| Crystal | Space group | Case | observed | Theory | Remark | Result |
|---|---|---|---|---|---|---|
| ordered Ge0.75Si0.25O2 | C2/m | under uniaxial strain of -1% in the [001] direction | - | rigid-ion Morse (force field) | - | V/N 9.1 Å³/atom |
| ordered MoSe0.25S1.75 | Cm | (001) biaxial strain, ε∥ = +2.25%, ε⊥ = 0 | - | PBE+D3(BJ) | doubtful | electron effective mass m* 0.67 m0 |
| MgO4Sn3 | P4mm | - | - | MACE-MPA-0+D3(BJ) (machine-learned potential) | doubtful: the cell is unstable against strain in DFT | G_VRH 18.26 GPa; isotropic Young's modulus in the Voigt–Reuss–Hill (VRH) scheme 48.64 GPa; C11 102.6 GPa; C12 85.12 GPa; C13 26.34 GPa; C33 41.27 GPa |
| B2 AlSc | Pm-3m | under biaxial strain of +1.5% in the (111) plane | - | DFT-PBEsol | - | density of states within about 0.2 eV of the Fermi energy 0.421 states/eV per atom; average Fermi velocity 4.510 10⁵ m/s; energy difference ΔE with respect to the unstrained lattice 5.537 meV per atom; avg. in-plane stress (+ = tension) 3.023 GPa |
| BiGeInTe4 | - | isolated sheet, uniaxial Δa/a0 = +1.2%, with a the shortest lattice vector | - | DFT-PBE | - | average distance from each atom to its closest neighbor 2.942 Å; thickness t measured between outermost atomic centres 10.99 Å; shortest Ge nearest-neighbour distance 2.841 Å; d_max from Ge to its first coordination shell 2.862 Å; in-plane strain perpendicular to the loading direction -0.488 % |
| YbH2 | Pnma | - | a = 5.871, b = 3.561, c = 6.763 Å (diffraction, on the paper's own axes) | DFT-PBEsol | doubtful | lattice parameter a 5.626 Å; length of lattice vector b 3.480 Å |
| trigonal Te | P3121 | -1.5% uniaxial strain along [11-20] | unstrained Te (P3121): band gap 0.33 eV (bulk) | r2SCAN+D3(BJ) | - | theoretical Eg 0.25 eV |
| AlAs | - | - | electronic permittivity 8.16 (sphalerite, extrapolated to high frequency), refractive index 3.178 (zincblende, at 573 nm) | DFT-PBE | - | ⟨ε∞⟩ 9.593; long-wavelength refractive index n∞ averaged over polarisation directions 3.097; refractive index difference ne − no 0.000 |
| CdS3Sn2 | P-3m1 | - | - | hybrid DFT (HSE06) | - | theoretical Eg 0.64 eV |
| face-centered cubic Ti | - | - | - | DFT (LDA) | - | density of states within about 0.2 eV of the Fermi energy 1.655 states/eV per atom; average Fermi velocity 3.614 10⁵ m/s |
| Au3Co3Ru2 | P4mm | - | - | DFT-PBEsol | - | magnetization M 0.91 μB/atom |
| Br3Cl3Cs2GeSn | Pmmm | under biaxial strain of +3% in the (001) plane | - | DFT-PBEsol | doubtful: the gap is so narrow that the bands may be inverted | electron effective mass m* 0.09 m0 |
| CuInI4 | P-3m1 | - | - | DFT (r2SCAN) | - | density of states within about 0.4 eV of the Fermi energy 0.774 states/eV per atom |
| Ta3Si | P42/n | - | - | DFT-PBEsol | - | V/N 16.5 Å³/atom |
| alpha-quartz O2Si | - | under biaxial strain of +0.5% in the (0001) plane | unstrained O2Si (quartz, P3121): band gap 9.0 eV (approximate) | DFT (LDA) | - | theoretical Eg 5.73 eV |
| ordered Sc2Se1.5Te1.5 | Cm | - | - | SevenNet-0 (machine-learned potential) | doubtful: it includes the strain energy of another functional's geometry | E_form -1.31 eV per atom |
| BiSb3Se2Te4 | Cm | - | - | HSE06@PBE | doubtful: the gap is so narrow that the bands may be crossed or inverted | theoretical Eg 0.05 eV |
| SnSiO4 | Fmmm | - | - | rigid-ion Morse (force field) | - | G_VRH 15.93 GPa; isotropic Young's modulus in the Voigt–Reuss–Hill (VRH) scheme 45.09 GPa |
| Ge2SiC | Pmm2 | at 7.5 GPa | - | DFT-PBEsol | - | V/N 15.6 Å³/atom |
| cuprite (Cu2O) | - | - | band gap 2.17 eV (cuprite, single crystal, 1.2 K, optical absorption) | HSEsol | - | theoretical Eg^dir 2.101 eV |
| BiCaMn4O7 | C2 | - | - | DFT (r2SCAN) | - | maximum spin magnetic moment on a single atom 4.310 μB |
| GeLi4O4Zn | C2/m | - | - | MACE-MPA-0 (machine-learned potential) | - | E_form -1.55 eV per atom |
| As2Ga2In3P3 | Imm2 | under biaxial strain of -0.75% in the (010) plane | - | SevenNet-0 (machine-learned potential) | - | V/N 25.0 Å³/atom |
| PbFCl-type OSZr | - | - | - | DFT (r2SCAN) | doubtful | ⟨ε∞⟩ 9.227; long-wavelength refractive index n∞ averaged over polarisation directions 3.038 |
| B1 CNb | - | - | formation enthalpy -33.6 kcal/mol, or -0.729 eV/atom (cubic) | DFT-PBE | - | E_form -0.59 eV per atom |
| zinc-blende CdS | F-43m | at 2 GPa | CdS (F-43m) at ambient pressure: volume 24.81 Å³/atom (diffraction) | DFT-PBE | - | V/N 25.2 Å³/atom |
| Cl3Cs2Fe2I3 | Cm | - | - | AM05+U | - | magnetization M 0.80 μB/atom |
| Ag2GeMnTe4 | I-42m | - | - | DFT (LDA) | not the ground state | magnetization M 0.57 μB/atom |
| C2SiTa | P3m1 | (0001) biaxial strain, ε∥ = +2.4%, ε⊥ = 0 | - | AM05 | - | density of states within about 0.4 eV of the Fermi energy 0.281 states/eV per atom |
| Co3Pt2Cu3 | P4mm | +5.4% shear strain between [001] and [110] | - | DFT-PBEsol | - | density of states within about 0.2 eV of the Fermi energy 0.872 states/eV per atom; DOS spin polarization near EF -57.04 %; maximum spin magnetic moment on a single atom 1.719 μB; energy difference ΔE with respect to the unstrained lattice 13.12 meV per atom; shear stress 6.415 GPa |
| As2Ge2Te5 | P-3m1 | under biaxial strain of +1.5% in the (0001) plane | unstrained As2Ge2Te5 (trigonal, P-3m1): a = 4.084, c = 17.01 Å, density 6.3 g/cm³ (X-ray density) | rev-vdW-DF2 | - | lattice parameter a 4.213 Å; lattice parameter c 16.40 Å; volumetric mass density 6.147 g/cm3; average distance from each atom to its closest neighbor 2.934 Å; shortest Te nearest-neighbour distance 2.875 Å; d_max from Te to its first coordination shell 3.044 Å |
| anatase TiO2 | I41/amd | -3% biaxial strain in the (100) plane, other dimensions held | unstrained TiO2 (anatase, I41/amd): highest zone-centre phonon 639 cm⁻¹ (powder, Raman) | DFT (r2SCAN) | without LO-TO splitting | highest Γ-point phonon frequency 716 cm⁻¹ |